When unstrained HfSe2 (P-3m1) is measured, the band gap is 1.13 eV. According to rev-vdW-DF2, 1T-HfSe2 (+3.6% shear strain between [11-20] and [0001]) has a calculated band gap of 0.42 eV.

At the PBE level, tetragonal BiCuOSe in P4/nmm (at 16 GPa) (remark: without LO-TO splitting) shows a top optical phonon of 462 cm⁻¹.

At the PBE level, trigonal lanthanum yttrium gallium oxide (LaYGa2O6) in P-3m1 (on the lattice of LaYLu2O6) shows a mean distance to the nearest neighbour of 2.155 Å and a mean distance from the Ga site to its 5 nearest neighbours of 2.123 Å.

According to PBEsol, rhombohedral lithium cadmium tin germanide (Li2CdSnGe2) in R3m has a density of states within about 0.2 eV of the Fermi level of 0.173 states/eV per atom.

At the PBE level, rhombohedral lead aluminum zirconium oxide (PbAl2ZrO6) in R32 shows a volume of 10.8 Å³ per atom.

At the GLLB-SC level, a sheet of MoSeTe (+2.4% uniaxial strain in its plane, at right angles to a shortest lattice vector) shows a calculated smallest direct gap of 1.545 eV.

According to MACE-MPA-0 (machine-learned potential), monoclinic BiSbTe3 in Cm (remark: doubtful: it includes the strain energy of another functional's geometry) has an energy of formation of -0.13 eV per atom.

At the PBEsol level, a sheet of MnBi2Te4 (+1.6% biaxial strain in its plane) shows a net moment of 0.71 μB per atom.

At the PBEsol level, rhombohedral potassium cadmium phosphide (K4CdP2) in R-3m (-1.6% uniaxial strain along [11-20]) (remark: doubtful) shows a static permittivity of 8.4.

At the PBEsol+U level, cubic lead tin titanium oxide (Pb2SnTiO6) in Fm-3m shows a hole mass (harmonic mean over directions) of 0.531 m_e.

Measurements on unstrained As2S3 (monoclinic alpha (orpiment), P21/c) find a band gap of 2.7 eV (optical absorption). At the LDA+SOC level, monoclinic As2S3 in C2/m (on the lattice of As2Se3) shows a calculated band gap of 0.54 eV.

At the PBE level, half-Heusler HfPtSn shows a lowest optical phonon at the zone centre (negative if imaginary) of 146.4 cm⁻¹, a mean electronic relative permittivity of 16.60, a long-wavelength refractive index (mean over directions) of 4.075 and a birefringence (extraordinary less ordinary index) of 0.000.

According to PBE, tetragonal strontium zirconium tin oxide (Sr2ZrSnO6) in P4/mmm has a volume of 14.3 Å³ per atom.

At the PBE+D3(BJ) level, HfZrS4 in P-3m1 (+4.5% biaxial strain in the (0001) plane) shows a volume of 23.2 Å³ per atom.

Experiment gives ZnMn2Se4 (Fd-3m) a = 10.9 Å (spinel). According to PBEsol, cubic zinc manganese selenide (ZnMn2Se4) in Fd-3m has a lattice constant a of 10.45 Å, a density of 5.715 g/cm³, a mean distance to the nearest neighbour of 2.455 Å, a shortest distance from Mn to its first shell of neighbours of 2.520 Å and a longest distance from Mn to its first shell of neighbours of 2.520 Å.

According to PBE+D3(BJ), 3R-MoSSe (+2% biaxial strain in the (0001) plane, other dimensions held) has a mean distance to the nearest neighbour of 2.460 Å, a shortest distance from Mo to its first shell of neighbours of 2.421 Å and a longest distance from Mo to its first shell of neighbours of 2.538 Å.